Simulation summary

| formula | space group | functional | volume [Å³/atom] | lab value |
|---|---|---|---|---|
| Ag2FeSnS4 | Fmm2 | PET-OMat-S (machine-learned potential) | 23 | Ag2FeSnS4 (I-42m): volume = 22.57 Å³/atom (diffraction) |